DFT results

| formula | symmetry | system | lab value | theory | remark | result |
|---|---|---|---|---|---|---|
| Ga4Ca2Sr | Immm, no. 71 | under biaxial strain of +3.6% in the (001) plane | - | PBEsol+D3 | - | cell volume per atom 26 A^3/atom |
| Zn2CaCs2Se3S | Cm, no. 8 | - | - | PBEsol+D3(BJ) | doubtful: it includes the strain energy of another functional's geometry | formation energy per atom -1.2 eV per atom |
| BiSb3Se6 | Pm, no. 6 | - | - | rVV10 | - | cell volume per atom 29 A^3/atom |
| ordered Zn0.5Cd0.5Te | P-4m2, no. 115 | - | Zn0.5Cd0.5Te (alloy, F-43m): thermal conductivity 2.473 W/(m K) (295 K, photopyroelectric diffusivity and effusivity) | PBEsol | - | mean phonon thermal conductivity κph at a temperature of 300 K 6.172 W/(m K); phonon thermal conductivity κph in the plane normal to c at 300 K 6.412 W/(m K); average lattice thermal conductivity of the isotopically pure crystal at 300 K 6.319 W/(m K) |
| ordered PbZnSe1.5Te0.5 | Cm, no. 8 | - | - | optPBE-vdW | - | mh* (harmonic average over directions) 0.298 m_0 |
| Ir4P4Te3S | R3 | -3% biaxial strain in the (0001) plane | - | HISS | - | calculated Eg 1.8 eV |
| ordered In0.5Ga0.5Se | C2/c, no. 15 | - | - | LDA | doubtful | cell volume per atom 24 A^3/atom |
| CaF2-type platinum dialuminide | - | - | - | r²SCAN+rVV10 | - | N(E) within ~0.2 eV of EF 0.377 states/eV per atom; mean magnitude of the group velocity on the Fermi surface 10.38 10⁵ m/s |
| MgLiNaTe2 | P3m1, no. 156 | - | - | ωB97X | - | calculated lowest direct band-gap energy E_dir 7.085 eV |
| CaHe2ZrF6 | Fm-3m, no. 225 | - | - | PBEsol+U | - | calculated lowest direct band-gap energy E_dir 6.955 eV |
| GaOCl | Pmmn | - | - | SCAN+rVV10 | - | cell volume per atom 16 A^3/atom |
| TeSe2 | R-3m, no. 166 | - | - | LDA | doubtful: it includes the strain energy of another functional's geometry | E − E(C2) -15.35 meV/atom |
| In4BAs4Sb | R3m | - | - | r²SCAN+D4 | - | cell volume per atom 27 A^3/atom |
| Ru3Ta2Nb | Cmmm, no. 65 | - | - | LDA | - | N(E) within ~0.4 eV of EF 0.969 states/eV per atom |
| AcHgO6I | P312 | - | - | PBEsol | - | bulk elastic modulus 110 GPa |
| As3PS6 | Pm, no. 6 | - | - | LDA | - | mh* (harmonic average over directions) 0.535 m_0 |
| Zn2Ni3Ba | P6/mmm, no. 191 | - | - | AM05 | - | N(E) within ~0.2 eV of EF 0.437 states/eV per atom |
| BIBO (bismuth triborate) | - | - | - | PET-OMAD-S (machine-learned potential) | - | Hill-averaged shear modulus GH 27.72 GPa; Young's modulus (Voigt–Reuss–Hill average) 70.36 GPa; polycrystalline Poisson's ratio ν (Hill average) 0.269; longitudinal sound speed in the polycrystalline material 4.271 km/s; speed of sound (shear waves, polycrystal) 2.401 km/s; elastic Debye temperature θD 350.8 K |
| TiO3 | Cmcm, no. 63 | - | - | rVV10 | - | formation energy per atom -2.3 eV per atom |
| BiSnIn2Cu | P3m1, no. 156 | - | - | MACE-MPA-0 (machine-learned potential) | - | Hill-averaged shear modulus GH 11.64 GPa; Young's modulus (Voigt–Reuss–Hill average) 31.95 GPa; elastic modulus C11 52.73 GPa; elastic modulus C12 34.80 GPa; elastic modulus C13 35.41 GPa; elastic modulus C33 58.64 GPa |
| In4Cu2Ni | R-3m, no. 166 | under biaxial strain of +2% in the (0001) plane | - | r2SCAN | doubtful | strain energy Es 4.308 meV/atom |
| PbSiS4 | I-4 | - | - | mTASK | - | calculated lowest direct band-gap energy E_dir 1.847 eV |
| ordered Mg0.5Cd0.5S | R3m, no. 160 | - | - | WC | - | cell volume per atom 24 A^3/atom |
| VRu2Si | Fm-3m | at 10 GPa | - | WC | not the ground state | N(E) within ~0.2 eV of EF 0.774 states/eV per atom; mean magnitude of the group velocity on the Fermi surface 2.160 10⁵ m/s; spin polarization P close to the Fermi level 70.16 %; maximum local spin moment 0.733 μ_B |
| CoRuTa | P6_3/mmc, no. 194 | at p = 9 GPa | - | SG4 | without LO-TO splitting | highest Γ-point phonon frequency 290 1/cm |
| Pb2SnS3 | Immm | +0.5% biaxial strain in the (010) plane | - | PET-MAD-S 1.6 (machine-learned potential) | - | cell volume per atom 26 A^3/atom |
| NiCo3La4Ca2 | Cm, no. 8 | - | - | PBEsol | - | formation energy per atom -0.1 eV per atom |
| Na2TaBiO6 | R3 | - | - | rev-vdW-DF2 | - | cell volume per atom 13 A^3/atom |
| tungsten (W) | Ibam, no. 72 | - | - | PBEsol | - | N(E) within ~0.2 eV of EF 0.981 states/eV per atom |
| NbHfN2 | P-6m2, no. 187 | 1/1 superlattice | - | r2SCAN | - | 300 K lattice-scattering resistivity in the basal plane 48.80 μΩ·cm; ρc (phonon-limited, 300 K) 22.18 μΩ·cm; electron-phonon mass enhancement parameter λ 0.592; electron mean free path (EMFP) at 300 K 4.355 nm |
| AlFe2La | R-3m, no. 166 | - | - | HSE06 | doubtful; without LO-TO splitting | highest Γ-point phonon frequency 347 1/cm |
| AgAu3Br3I | Cm | - | - | r2SCAN | - | Au-site bond length averaged over the 4 nearest neighbours 2.724 Å |